| Compound | Space group | System | Functional | Result | experiment |
|---|---|---|---|---|---|
| B1 chromium mononitride | - | - | BLYP | Cr spin magnetic moment m_s 2.13 Bohr magnetons | ordered moment 2.4 μB (for Cr, in the orthorhombic phase below the Néel point, by neutron diffraction) |
| uranium diarsenide (UAs2) | P4/nmm, no. 129 | - | PBEsol | cell volume per atom 20.2 Å³/atom | volume 21.15 Å³/atom (diffraction) |
| niobium pentabromide (NbBr5) | P-1, no. 2 | at the r2SCAN+rVV10 geometry | HSE06 | theoretical smallest direct band-gap energy E_g,dir 2.50 eV | - |
| HoPt2 | Fd-3m | - | RPBE | cell volume per atom 19.2 Å³/atom | volume 18.19 Å³/atom (diffraction) |